First-principles data

MnPtAsO6 [C2/c, #15]
functional: r²SCAN+U
heat of formation: -1.3 eV/atom

Fe2O2(TeO3) [P2_1/c, #14]
functional: r²SCAN+U
heat of formation: -1.5 eV/atom

Cs2Al2O(AsO4)2 [P-1, #2]
functional: r2SCAN
heat of formation: -2.3 eV/atom

Ag5(PO4)Se [P4/nmm, #129]
functional: r2SCAN
heat of formation: -1.0 eV/atom

Mo5O12F3 [P1, #1]
functional: r²SCAN+U
heat of formation: -2.1 eV/atom

ThPt2B2C [I4/mmm, #139]
functional: r2SCAN
heat of formation: -0.7 eV/atom

SrCaO2 [I41/amd]
functional: r2SCAN
heat of formation: -3.1 eV/atom

CaSiF6 [Fm-3m]
functional: r2SCAN
heat of formation: -3.8 eV/atom
experiment: CaSiF6 (tetragonal): formation enthalpy -2824 kJ/mol, or -3.659 eV/atom (298.15 K)

Rb2Ca2Si3O9 [Pc, #7]
functional: r2SCAN
heat of formation: -3.0 eV/atom

PbZrO3 [R-3c, #167]
functional: r2SCAN
heat of formation: -2.7 eV/atom

Gd2V2O7 [P-1, #2]
functional: r²SCAN+U
heat of formation: -3.1 eV/atom

Ba3P4O13 [P-1, #2]
functional: r2SCAN
heat of formation: -2.9 eV/atom

GdCu3Fe4O12 [Im-3]
functional: r²SCAN+U
heat of formation: -1.6 eV/atom

Pu3Si2 [P2_1/c, #14]
functional: r2SCAN
heat of formation: -0.6 eV/atom

MgAlON [Pca2_1, #29]
functional: r2SCAN
heat of formation: -2.2 eV/atom

CoAsS [P2_13, #198]
functional: r2SCAN
heat of formation: -0.5 eV/atom

Sr2H3I [P-3m1]
functional: r2SCAN
heat of formation: -1.0 eV/atom

SrLa2PtO5 [P4/mbm, #127]
functional: r2SCAN
heat of formation: -2.9 eV/atom

CdZn2O3 [Cc, #9]
functional: r2SCAN
heat of formation: -1.5 eV/atom

CuMo3S4 [P-1, #2]
functional: r2SCAN
heat of formation: -0.7 eV/atom

HgCdTeS [R3m, #160]
functional: r²SCAN+rVV10
heat of formation: -0.4 eV/atom

NaBaSbS3 [P2_1/c, #14]
functional: r²SCAN+rVV10
heat of formation: -1.4 eV/atom

CdCl2-type CoCl2
functional: r²SCAN+U+rVV10
heat of formation: -1.1 eV/atom
experiment: formation enthalpy -311.2 kJ/mol (at 298.15 K, by averaging two published results)

TlBiTe2 [R-3m]
functional: r²SCAN+rVV10
heat of formation: -0.3 eV/atom